NbBiPb2O6 [P4/mmm], P = 4 GPa by r2SCAN meta-GGA → volume per atom 15 Å^3/atom
molybdenum tetraboride (MoB4) [Immm] by GGA-PBEsol → wavenumber of the lowest-lying optical phonon at the Brillouin zone centre (negative if imaginary) 329.9 cm⁻¹
diphosphorus pentaselenide (P2Se5) [Fdd2], (100)-plane biaxial strain: -2.4% by optB88-vdW → volume per atom 28 Å^3/atom [observed: unstrained P2Se5 (P21/c): volume 26.97 Å³/atom (295 K, diffraction)]
SnO2 [P-3m1] by PBE+D3(BJ) → wavenumber of the lowest-lying optical phonon at the Brillouin zone centre (negative if imaginary) 389.9 cm⁻¹, mean electronic dielectric constant ε∞ 4.055, direction-averaged n(0) 2.014 [observed: SnO2 (P42/mnm): refractive index 1.997 (at 589 nm); SnO2 (rutile, P42/mnm): electronic permittivity 4 (directional average)]